Calculated properties

Formula & Symmetry & Case & Theory & Remark & Result & experiment \\
\hline
LiSb₂ & #205 & - & revTPSS & - & formation energy from the elements 0.1 eV/atom & - \\
In5Cl9 & R-3c & - & DFT-PBEsol & doubtful & harmonic mean of the directional hole effective masses 2.879 m0 & - \\
BST50 (BaSrTi₂O₆) & #160 & +2% biaxial strain in the (0001) plane, other dimensions held & PBEsol+SOC & - & E_strain 10.54 meV per atom; avg. in-plane stress (+ = tension) 6.525 GPa & - \\
MgZnO2 & P-4m2 & - & PBE+D3(BJ) & - & calculated minimum direct band gap 1.962 eV & MgZnO2 (alloy, P63mc): band gap 4.5 eV (film) \\
Pt₃Zn₃Si₂ & #47 & at 12 GPa & DFT-PBE & - & density of states N(E) averaged over approximately EF ± 0.2 eV 0.268 states/eV per atom & - \\
hexagonal-diamond Ge & P63/mmc & +3% shear strain between [1-100] and [0001] & PET-OMAD-S (machine-learned potential) & without LO-TO splitting & highest phonon wavenumber at q = 0 (without LO–TO splitting) 285 cm^-1 & unstrained Ge (4-layer polytype, P63/mmc): highest zone-centre phonon 299 cm⁻¹ (powder, Raman) \\
ZnMnMgN₃ & #9 & spins alternating (001) planes & DFT-PBE & - & mean atomic volume 12 Å3/atom & - \\
ZnGeO₂ & #129 & - & DFT-r2SCAN & - & mean atomic volume 15 Å3/atom & - \\
ScAl3O6 & Cm & - & PW91 & doubtful & CBM effective mass 1.00 m0 & - \\
ZnHg₂MgO₄ & #47 & at 4 GPa & BLYP & - & density of states N(E) averaged over approximately EF ± 0.2 eV 0.130 states/eV per atom & - \\
Sr2TiTaO6 & P4/mmm & - & DFT-PBE & - & mean atomic volume 13 Å3/atom & - \\
GeSiN₂O & #8 & - & HSE06@PBE & - & calculated minimum direct band gap 4.929 eV & - \\